Calculated properties

formula & space group & case & theory & remark & highest zone-center phonon [cm⁻¹] & expt. \\
\hline
vacancy-ordered double perovskite rubidium hexabromotellurate & - & - & PET-OMat-S (machine-learned potential) & without LO-TO splitting & 186 & - \\
AlB$_2$N$_2$P & Cm & -1% uniaxial strain along [001] & PET-MAD-S 1.6+D3(BJ) (machine-learned potential) & without LO-TO splitting & 1403 & - \\
B3 aluminium phosphide & - & - & DFT (PBEsol) & without LO-TO splitting & 435 & zone-centre TO phonon 54.6 meV, or 440 cm⁻¹ (300 K) \\
HgPtF6 & R-3m, rhombohedral & - & SevenNet-0 (machine-learned potential) & doubtful: it relaxed to a cell whose proportions differ from the given one's by over 8%; without LO-TO splitting & 581 & - \\
trigonal selenium & P3$_1$21 & +3% biaxial strain in the (0001) plane & rVV10 & without LO-TO splitting & 199 & unstrained Se (P3221): highest zone-centre phonon 237 cm⁻¹ (Raman-active A1 mode) \\
BiTe (bismuth monotelluride) & Fm$\bar{3}$m & +1% biaxial strain in the (110) plane & PET-OMAD-S (machine-learned potential) & without LO-TO splitting & 111 & BiTe (P-3m1): highest zone-centre phonon 128 cm⁻¹ (film, Raman at room temperature) \\
Al$_4$Te$_2$SeS & P3m1 & at 4 GPa & PBE+D3(BJ) & without LO-TO splitting & 484 & - \\
CdSnSeTe & Pmm2 & on the lattice of CdZnSeTe & DFT-LDA & without LO-TO splitting & 270 & - \\